Calculated properties

Q: What does r2SCAN+SOC give for neutral antisite Nb on the Cu sublattice (Nb_{Cu}) in NbRh2Cu (space group P4/mmm) (32-atom cell, from the pure elements)?
A: The formation energy is 0.7 eV.

Task: estimate the PBEsol result for Zn3SnSe4 (space group I-42m).
Answer: volume 26 Å³/atom

Task: estimate the HSE06 result for Sn substituting for Y (Sn_{Y}) in YInSe2 (space group R-3m) (1 in 7) (remark: doubtful: it includes the strain energy of another functional's geometry).
Answer: substitution energy 4.8 eV

Q: What does r2SCAN give for Ge substituting for Al (Ge_{Al}) (next to 6 Al, 3 Co, 4 Ir and 1 Rh) in Ir2RhCoAl4 (space group R-3m) (1 in 16)?
A: The density of states within about 0.4 eV of the Fermi level is 0.291 states/eV per atom, the spin polarisation near the Fermi level is 50.44 % and the largest spin moment on one atom is 1.155 μB.

Q: What does LDA give for a (110)-oriented slab of MgSc3In2 (about 8 Å thick, with Ga for the outermost In)?
A: The work function is 3.9 eV.

Task: estimate the r2SCAN+D3(BJ) result for a two-dimensional crystal of RhSbSe4 (space group C2/m) (2 layers).
Answer: cleavage energy 0.4 J/m2

Task: estimate the r2SCAN+rVV10 result for Ni substituting for Sn (Ni_{Sn}) in pyrite-type SnO2 (space group Pa-3) (1 in 16).
Answer: substitution energy 4.2 eV

As measured, GeS (Pnma) has an electron affinity of 4.11 eV (photoemission ionisation energy minus band gap).
Q: What does PBEsol+SOC give for the (11-20) surface of GeS (space group R3m) (9.4 Å film)?
A: The electron affinity is 4.1 eV.

Q: What does HSE06 give for Sn substituting for Al in Fe4AlSi3 (space group P4/mmm) (1 in 4) (remark: doubtful: it includes the strain energy of another functional's geometry)?
A: The substitution energy is 3.1 eV.

Q: What does r2SCANh give for Cd2Ge2PSb3 (space group C2)?
A: The theoretical band gap is 0.4 eV.

Q: What does r2SCAN give for the (100) Zr3Cr2N5 surface (space group C2/m) (4.4 Å film) (remark: doubtful: the cell isn't fully relaxed)?
A: The density of states within about 0.2 eV of the Fermi level is 0.380 states/eV per atom, the spin polarisation near the Fermi level is -1.23 % and the largest spin moment on one atom is 2.679 μB.

Task: estimate the HSE06 result for the (110) surface of Mg4ZrAg5 (space group P4/mmm) (6.8 Å film) (remark: doubtful: it includes the strain energy of another functional's geometry).
Answer: surface energy 1.0 J/m2

Q: What does PBEsol give for Au substituting for Pd (Au_{Pd}) (next to 8 Fe and 4 Pd) in Mn3Fe2Pd2Ni3 (space group P4mm) (12.5% Au)?
A: The lattice constant a is 2.714 Å, the lattice constant c is 16.90 Å, the mean distance from the doped site to its 12 nearest neighbours is 2.699 Å and the change in volume per atom is 0.752 %.

Task: estimate the r2SCAN+D3(BJ) result for a two-dimensional crystal of CoC4N2H8O4 (space group C2/m) (2 layers) (remark: doubtful: two programs disagree under rVV10).
Answer: cleavage energy 0.5 J/m2

Task: estimate the PBEsol result for Co3PdNi2 (space group P4/mmm).
Answer: lattice constant a 2.507 Å, lattice constant c 10.70 Å, density 9.896 g/cm³, mean distance to the nearest neighbour 2.467 Å and shortest distance between two atoms 2.459 Å

Q: What does MACE-MPA-0 (machine-learned potential) give for Rb substituting for Ba (Rb_{Ba}) in rhombohedral Ba2BiTaO6 (1 in 6)?
A: The substitution energy is 2.7 eV.

Q: What does PBEsol give for Yb2SnGe2 (space group P4/mbm) (remark: doubtful: the average over energy may be far from the value at the Fermi level itself, and can even change the other way)?
A: The density of states within about 0.4 eV of the Fermi level is 4.103 states/eV per atom.

Q: What does PBEsol give for Ti substituting for Sc (next to 5 Cl and 1 Co) in Sc7CoCl12 (space group R-3) (1 in 14)?
A: The net spin moment of the cell is 1 μB and the largest spin moment on one atom is 0.494 μB.

Task: estimate the r2SCAN result for a neutral Cu interstitial defect (Cu_{i}) in In6GaP7 (space group Imm2) (28-atom cell).
Answer: largest shift of a host atom 0.156 Å

Q: What does r2SCAN give for Ga substituting for Ge (Ga_{Ge}) (9-fold site) in ScNi6Ge4 (space group P-6m2) (1 in 12)?
A: The density of states within about 0.4 eV of the Fermi level is 0.482 states/eV per atom.

Task: estimate the AM05 result for Y3Mn2Ge7 (space group P2/m).
Answer: density of states within about 0.4 eV of the Fermi level 0.584 states/eV per atom

Task: estimate the rMS-RPBEl result for the (11-20) V4C2PS surface (space group P-6m2) (7.6 Å film).
Answer: theoretical band gap 0.0 eV

Q: What does rVV10 give for a neutral Te monovacancy (V_{Te}) in ZrPtSe2Te2 (space group P-3m1) (24-atom cell)?
A: The density of states within about 0.4 eV of the Fermi level is 0.410 states/eV per atom.

Task: estimate the WC result for Cl substituting for O (Cl_{O}) (site 3 of 3) in KLaTi2O6 (space group P4/mmm) (1 in 24) (remark: doubtful: it includes the strain energy of another functional's geometry).
Answer: substitution energy 3.1 eV